Computed values

r2SCAN+D3(BJ) predicts that C₅₀H₆₀N₄S₂ [P1̄] has a unit-cell edge length a of 7.055 angstrom, a cell length b of 7.568 angstrom, a cell length c of 20.64 angstrom, a mass per unit volume of 1.239 g/cc, a nearest-neighbor distance averaged over all atoms of 1.139 angstrom and a shortest center-to-vertex distance in the N coordination polyhedron of 1.157 angstrom. In experiments on C50H60N4S2 (P-1), a = 7.207, b = 7.742, c = 21.258 Å (293 K, X-ray diffraction, on the paper's own axes).
DFT-LDA gives CrIBr2 [C2] (spins ferromagnetic) a magnetization M of 0.75 μB per atom.
r2SCAN meta-GGA predicts that NaLiZnS₂ [P3m1] has an atomic volume of 18.2 Å^3/atom.
DD-RSH-CAM predicts that 36H-SiC (shear strain of +6.75% between the [0001] and [112̄0] directions) has a calculated band gap of 2.42 eV. In experiments on unstrained SiC (4H, P63mc), the band gap is 3.26 eV (300 K).
DFT (PBEsol) gives CsAgS₃ [C2/c] a harmonic average of the effective mass of holes over crystal directions of 1.314 m0.
MACE-MPA-0 (machine-learned potential) gives MnCoP2 [P4/mmm] (at 6 GPa) an atomic volume of 9.8 Å^3/atom.
DFT (PBEsol) predicts that Co₂Cu₄AgTi [Pmm2] has a magnetization M of 0.12 μB per atom.
rVV10 gives Br [Cmce] an atomic volume of 30.9 Å^3/atom. Measurements on it find a volume of 31.89 Å³/atom (5 K, diffraction).